Computed values

At the rev-vdW-DF2 level, mercury indium selenide (No. 82) shows a lattice constant a of 5.901 Å and a lattice constant c of 11.659 Å. As measured, it has a = 5.76, c = 11.8 Å.

According to optB88-vdW, Pr3Ga3Ge2O10S3 (No. 190) has a lattice constant a of 10.151 Å and a lattice constant c of 7.432 Å.

At the vdW-DF3-opt2 level, stannite copper cadmium tin selenide (No. 121) shows a lattice constant a of 5.866 Å and a lattice constant c of 11.508 Å. Experiment gives Cu2CdSnSe4 (I-42m) a = 5.832 Å (tetragonal).

At the optB88-vdW level, cobalt triphosphide skutterudite shows a lattice constant a of 7.758 Å. Experimentally, CoP3 (Im-3) has a = 7.707 Å (skutterudite, 298 K).

According to DFT (PBEsol), tetraindium tritelluride (No. 58) has a lattice constant a of 12.688 Å, a lattice constant b of 15.340 Å and a lattice constant c of 4.474 Å. As measured, it has a = 12.756, b = 15.63, c = 4.441 Å (diffraction, on the paper's own axes).

At the DFT (PBEsol) level, Mg2Pb (Fm-3m) shows a lattice constant a of 6.835 Å. Experimentally, it has a = 6.85 Å (antifluorite).

According to LAK, monoclinic perovskite bismuth manganese trioxide (No. 15) has a lattice constant a of 9.688 Å, a lattice constant b of 5.701 Å, a lattice constant c of 9.990 Å and a cell angle β of 110.70 degrees. As measured, it has a = 9.541, b = 5.613, c = 9.863 Å (polycrystal, 300 K, neutron powder diffraction, on the paper's own axes).

According to rev-vdW-DF2, calcium magnesium silicide (No. 62) has a lattice constant a of 7.417 Å, a lattice constant b of 4.408 Å and a lattice constant c of 8.263 Å. In the lab, it shows a = 7.476, b = 4.426, c = 8.301 Å (powder XRD, on the paper's own axes).

At the BEEF-vdW level, Ti3O5(OH)2 (C2/m) shows a lattice constant a of 16.531 Å, a lattice constant b of 3.754 Å, a lattice constant c of 9.613 Å and a cell angle β of 98.80 degrees.

According to r2SCAN0, TmIn3 (Pm-3m) has a lattice constant a of 4.562 Å. Experimentally, it has a = 4.549 Å (diffraction).

At the revPBE level, orthorhombic molybdenum hemicarbide shows a lattice constant a of 4.757 Å, a lattice constant b of 6.080 Å and a lattice constant c of 5.239 Å. Measurements on it find a = 4.737, b = 6.032, c = 5.202 Å (powder XRD, on the paper's own axes).

At the r2SCANh level, Fe2As (P4/nmm) shows a lattice constant a of 3.867 Å and a lattice constant c of 5.779 Å. Experimentally, it has a = 3.634, c = 5.985 Å (Cu2Sb type).

At the hybrid DFT (HSE06) level, Na2SiO3 (Cmc21) shows a lattice constant a of 10.543 Å, a lattice constant b of 6.096 Å and a lattice constant c of 4.821 Å. Experimentally, it has a = 10.43, b = 6.02, c = 4.81 Å (diffraction, on the paper's own axes).

At the vdW-DF3-opt2 level, CsCeCdSe3 (No. 63) shows a lattice constant a of 4.383 Å, a lattice constant b of 15.667 Å and a lattice constant c of 11.336 Å. Experiment gives it a = 4.388, b = 15.758, c = 11.424 Å (153 K, diffraction, on the paper's own axes).

At the LAK level, L10 platinum manganese shows a lattice constant a of 2.926 Å and a lattice constant c of 3.630 Å. In the lab, it shows a = 2.83 Å (β', CuAu I type (L1_0), primitive tetragonal cell).

At the r2SCANh level, Sr3Cu2Sc2O5S2 (No. 139) shows a lattice constant a of 4.063 Å and a lattice constant c of 25.924 Å. As measured, it has a = 4.07, c = 26.02 Å (powder X-ray diffraction).

According to LAK, rubidium hexafluorozirconate (No. 164) has a lattice constant a of 6.082 Å and a lattice constant c of 4.715 Å. As measured, it has a = 6.16, c = 4.82 Å (X-ray diffraction).

At the vdW-DF-cx level, zinc(II) bromide (No. 142) shows a lattice constant a of 11.296 Å and a lattice constant c of 21.791 Å. Measurements on it find a = 11.434, c = 21.8 Å.

At the B3LYP level, Pd2TiIn (No. 225) shows a lattice constant a of 6.501 Å. Experimentally, it has a = 6.365 Å.

At the r2SCAN+D3 level, C15 NbCo2 (No. 227) shows a lattice constant a of 6.745 Å. In experiments on NbCo2 (Fd-3m), a = 6.76 Å (C15).

At the r2SCAN+D4 level, Zn2MoO4(TeO3) (No. 4) shows a lattice constant a of 5.153 Å, a lattice constant b of 8.314 Å, a lattice constant c of 7.220 Å and a cell angle β of 99.07 degrees.

According to rVV10, cubic perovskite potassium trifluoromagnesate has a lattice constant a of 4.014 Å. Experimentally, it has a = 4.01 Å (perovskite, cubic perovskite cell).

According to AM05, zinc-blende gallium mononitride (No. 216) has a lattice constant a of 4.502 Å. In experiments on GaN (F-43m), a = 4.5 Å (cubic).

According to AM05, aluminium antimonide (No. 216) has a lattice constant a of 6.172 Å. Experiment gives it a = 6.13 Å (zincblende, 293 K).

According to r2SCAN+D3, body-centered cubic columbium has a lattice constant a of 3.282 Å. As measured, it has a = 3.301 Å (bcc, 298 K).

At the B3LYP level, Ti5Ge3 (No. 193) shows a lattice constant a of 7.584 Å and a lattice constant c of 5.237 Å. Experimentally, it has a = 7.54, c = 5.22 Å (D8_8).

According to DFT (r2SCAN), beryllium diiodide (No. 142) has a lattice constant a of 12.701 Å and a lattice constant c of 21.232 Å. Experimentally, it has a = 12.19, c = 21.325 Å (diffraction).

At the r2SCAN0 level, cubic zirconium(IV) oxide (No. 225) shows a lattice constant a of 5.061 Å. Experiment gives it a = 5.1 Å (fluorite).

At the BEEF-vdW level, USi3 (Pm-3m) shows a lattice constant a of 4.023 Å. As measured, it has a = 4.04 Å (Cu3Au type).

At the revPBE level, full-Heusler Fe2MnSi shows a lattice constant a of 5.621 Å. When Fe2MnSi (Fm-3m) is measured, a = 5.59 Å (diffraction).

According to r2SCANh, Pb5S2I6 (No. 12) has a lattice constant a of 14.740 Å, a lattice constant b of 4.484 Å, a lattice constant c of 14.844 Å and a cell angle β of 98.45 degrees. Experiment gives Pb5S2I6 (C2/m) a = 14.338, b = 4.437, c = 14.552 Å (single crystal, single-crystal X-ray diffraction, on the paper's own axes).

According to BEEF-vdW, silver gallium ditelluride (No. 122) has a lattice constant a of 6.502 Å and a lattice constant c of 12.361 Å. In the lab, it shows a = 6.29, c = 11.95 Å (chalcopyrite, 298 K).